Computed values

Crystal & Symmetry & System & Theory & Remark & Result & measured \\
\hline
LaGaO3 & Pm-3m & - & MACE-MPA-0+D3(BJ) (machine-learned potential) & - & Hill shear modulus 101.2 GPa; VRH Young's modulus 259.3 GPa; stiffness matrix element C11 325.8 GPa; stiffness matrix element C12 133.5 GPa; stiffness matrix element C44 104.7 GPa; Poisson's ratio ν$_{H}$ in the Hill approximation 0.281 & - \\
Li2CoMn3O8 & R3m & -1% biaxial strain in the (0001) plane & SevenNet-0 (machine-learned potential) & - & strain energy E$_{s}$ 1.519 meV per atom; mean in-plane stress σ$_{∥}$ (positive = tensile) -2.433 GPa & - \\
GaInCu$_{2}$O$_{4}$ & P-3m1 & - & LDA & - & electron effective mass 0.47 m_0 & - \\
PbSi$_{5}$ & P3m1 & - & r²SCAN & - & V/N 22.9 A^3/atom & - \\
wurtzite CdS & - & - & HSE06@PBE & - & calculated electronic band gap 2.00 eV & band gap 2.4 eV (295 K) \\
PbY$_{3}$C & Pm-3m & - & r²SCAN & - & a-axis lattice constant 4.908 angstrom; ρ$_{calc}$ 6.825 g/cm³; mean nearest-neighbor separation 2.657 angstrom & - \\
rocksalt NiH & - & - & AM05 & doubtful & N(E) within ~0.2 eV of E$_{F}$ 0.397 states/eV per atom & - \\
Cu2InAlO4 & P-3m1 & +2% biaxial strain in the (10-10) plane & PET-OMAD-S+D3(BJ) (machine-learned potential) & without LO-TO splitting & ω$_{max}$(Γ) 716 cm-1 & - \\
InBSb$_{2}$ & P-4m2 & +2% biaxial strain in (001), no Poisson relaxation & PET-OMAD-S (machine-learned potential) & - & strain energy E$_{s}$ 7.865 meV per atom; mean in-plane stress σ$_{∥}$ (positive = tensile) 2.412 GPa & - \\
V$_{2}$O$_{5}$ & I4/mmm & - & LDA & doubtful: it includes the strain energy of another functional's geometry & formation energy from the elements -2.37 eV atom⁻¹ & V2O5 (Pmmn): formation enthalpy -1600 kJ/mol (298 K) \\
Al$_{2}$In$_{2}$P$_{3}$As & Amm2 & using the Ga$_{2}$Al$_{2}$P$_{3}$As cell parameters & PBEsol & - & mean nearest-neighbor separation 2.343 angstrom; ⟨d⟩ from the In site to its 4 NNs 2.461 angstrom & - \\
AlN & P6$_{3}$/mmc & - & GW (G₀W₀@PBE) & - & calculated E$_{g}$ (direct) 6.729 eV & AlN (F-43m): smallest direct gap 5.93 eV (film, spectroscopic ellipsometry) \\
NaS & Fm-3m & external pressure of 6 GPa & r²SCAN & - & N(E) within ~0.2 eV of E$_{F}$ 1.540 states/eV per atom; mean Fermi velocity ⟨v$_{F}$⟩ 2.397 10⁵ m/s; relative enthalpy ΔH vs. the P63/mmc polymorph 618.1 meV per atom & - \\
BaSrZr2Se6 & P-6m2 & - & PBEsol & - & V/N 26.8 A^3/atom & - \\
TiSi$_{3}$C$_{4}$ & P3m1 & - & MACE-MPA-0 (machine-learned potential) & - & bulk modulus B$_{0}$ 201 GPa & - \\
SnMgO$_{3}$ & P4mm & - & PBEsol & - & electron effective mass 0.20 m_0 & - \\